Calculated properties

At the PBEsol+DMFT level, a (001)-oriented surface of K2NbCl2Br4 (C2/m, No. 12) (5.9 Å film) shows a largest lasting moment of a d shell in the paramagnet of 0.938 μB and a largest instantaneous moment of a d shell of 1.637 μB.

According to GGA-PBEsol, a substitutional titanium dopant in lonsdaleite silicon (1 in 36) has a computed widest gap near the Fermi level of 0.308 eV and a computed gap between filled and empty levels of 0.308 eV. Experiment gives undoped Si (4-layer polytype, P63/mmc) a band gap of 1.2 eV (optical transmission).

According to GGA-PBEsol, NbWNi2Ge2 (Pmn21) has a volume of 13.6 Å³/atom.

According to r²SCAN, a neutral Ni interstitial in Co5NiSe8 (I-4m2) (28-atom cell, from the pure elements) has a formation energy of 0.62 eV.

At the HSE06 level, a (110) film of SrLaAgIn (about 8 Å thick) shows a density of states within about 0.2 eV of the Fermi level of 0.626 states/eV per atom.

At the HSE06 level, the (101) surface of Ca2LaZn3 (P4/mmm) (10.3 Å film) shows a density of states within about 0.2 eV of the Fermi level of 0.701 states/eV per atom.

At the PET-OMAD-S (machine-learned potential) level, ordered LaZnSi0.5Ge0.5 (C2/m, No. 12) shows a shear modulus (Hill average) of 46.76 GPa, a Young's modulus (Hill average) of 115.8 GPa, a highest zone-centre vibration of the computed cell of 329.9 cm⁻¹, an energy of mixing from LaZnSi and LaZnGe in the P63/mmc structure of -2.023 meV/atom, a Poisson's ratio (Hill average) of 0.238 and a longitudinal speed of sound in a polycrystal of 4.609 km/s.

At the HSE12 level, Co3In2O8 (C2/m, No. 12) shows a largest spin moment on one atom of 0.245 μB.